Simulation summary

Task: estimate the DFT-HSE06 result for trigonal NaSb2F9 (P3c1).
Answer: computed band-gap energy 5.69 eV

Task: estimate the r2SCAN+rVV10 result for monoclinic K28H26O (Cm).
Answer: computed band-gap energy 1.85 eV

Q: What does DFT-r2SCAN give for RaIrAl4 (Pmma)?
A: The computed band-gap energy is 0.00 eV.

Q: What does DFT-r2SCAN give for trigonal LiPt3Cu (P3m1)?
A: The computed band-gap energy is 0.00 eV.

Q: What does DFT-HSE06 give for MgTlAs (P21/m)?
A: The computed band-gap energy is 0.68 eV.

Q: What does r2SCAN+rVV10 give for 4H-SnS2 (P63mc)?
A: The computed band-gap energy is 1.56 eV.
Experimentally, SnS2 (P63mc) has a band gap of 2.22 eV (4-layer polytype, optical absorption).

Q: What does DFT-HSE06 give for orthorhombic CdInAsTe (Pmc21)?
A: The computed band-gap energy is 0.56 eV.

Task: estimate the DFT-HSE06 result for monoclinic LiCd2GaO4 (Pc).
Answer: computed band-gap energy 2.71 eV